Calculated properties

Calculations on rock-salt sodium fluoride [Fm-3m] with revPBE yield a static dielectric constant of 6.4. Experiment gives NaF (Fm-3m) a static permittivity of 5.1 (NaCl structure, single crystal, 298 K).
With LAK, we obtain for cubic V2FeO4 an elastic constant C33 of 287 GPa, an elastic constant C44 of 78.9 GPa and an elastic constant C66 of 78.9 GPa.
With GGA-PBE, we obtain for MoAg2I4O14 [C2/c] a calculated band gap of 1.86 eV.
Calculations on NaSi3BO8 [P-1] with LAK yield a bulk modulus of 83 GPa. As measured, it has a bulk modulus of 69.8 GPa (triclinic feldspar, B ordered in T1o, single crystal, 300 K, high-pressure single-crystal X-ray diffraction).
Calculations on Bi3TeO9B [P63] with PBE0 yield a formation energy of -1.42 eV/atom.
With MS2, we obtain for rutile magnesium fluoride [P42/mnm] a lattice constant a of 4.619 Å and a lattice constant c of 3.045 Å. Measurements on MgF2 (P42/mnm) find a = 4.623, c = 3.052 Å (rutile, single crystal, 298 K, single-crystal X-ray diffraction).
Calculations on Cr2ZnSe4 [Fd-3m] with GGA-PBE yield a spin moment of Cr of 2.82 μB. In the lab, Cr2ZnSe4 (Fd-3m) shows an ordered moment of 3 μB (for Cr, 4.2 K).
With BLYP, we obtain for lanthanum(III) sulfide [Pnma] a calculated least direct gap of 1.27 eV. Experimentally, La2S3 (γ, Th3P4-defect structure, I-43d) has an optical gap of 2.9 eV.
With vdW-DF2, we obtain for ZnB12O24H10 [P21/c] a volume of 9.4 Å³/atom. Measurements on it find a volume of 8.94 Å³/atom (296 K, diffraction).
Calculations on Cr23C6 [Fm-3m] with vdW-DF2 yield a lattice constant a of 10.730 Å. When it is measured, a = 10.66 Å (face-centred cubic).
Calculations on Th3Si2 [P4/mbm] with rev-vdW-DF2 yield a lattice constant a of 7.825 Å and a lattice constant c of 4.138 Å. When Th3Si2 (P4/mbm) is measured, a = 7.841, c = 4.166 Å (tetragonal).
Calculations on rock-salt rubidium fluoride (on the r2SCAN structure) with G₀W₀@r²SCAN yield a calculated least direct gap of 9.97 eV. In the lab, RbF (Fm-3m) shows a band gap of 10.3 eV.
Calculations on chromic oxide [R-3c] with r²SCAN (remark: the highest polar mode's) yield a TO phonon at Γ of 614 cm⁻¹.
With PBE+D3, we obtain for Er2Ba3P4S16 [Pbcn] (remark: 4f levels left out) a calculated band gap of 2.30 eV.
Calculations on Fe2YbO4 [R-3m] with HSE06+D3 (remark: D3 may have made this false) yield a net magnetic moment of 0.14 μB/atom.
Calculations on InRbS2 [C2/c] (on the r2SCAN+rVV10 structure) with LC-ωPBE yield a calculated band gap of 8.26 eV.
Calculations on barium zinc tungstate [Fm-3m] with HSE yield a calculated band gap of 4.58 eV.
Calculations on brannerite-type MgV2O6 [C2/m] with GGA-PBEsol yield a calculated band gap of 2.60 eV.
Calculations on nickel thiophosphate [C2/m] with vdW-DF-cx yield a spin moment of Ni of 1.05 μB. Experiment gives it an ordered moment of 1.05 μB (monoclinic layered honeycomb, for Ni, quoted from earlier experiment).
With rev-vdW-DF2, we obtain for tetragonal Mn2B [I4/mcm] (remark: in its own antiferromagnetic order) a net magnetic moment of 0.00 μB/atom.
Calculations on ScCu2 [I4/mmm] with revPBE+D3 yield a volume of 14.1 Å³/atom.
Calculations on Na2ZnSn2S6 [Fdd2] with vdW-DF3-opt2 yield a lattice constant a of 13.029 Å, a lattice constant b of 23.512 Å and a lattice constant c of 7.235 Å. Experimentally, it has a = 12.951, b = 23.58, c = 7.285 Å (293 K, diffraction, on the paper's own axes).
With HSE, we obtain for sillenite Bi12GeO20 (on the r2SCAN structure) a calculated band gap of 3.64 eV. Experiment gives Bi12GeO20 (I23) an optical gap of 3.0 eV (approximate absorption edge).
With BLYP, we obtain for Ir2La [Fd-3m] a formation energy of -0.82 eV/atom.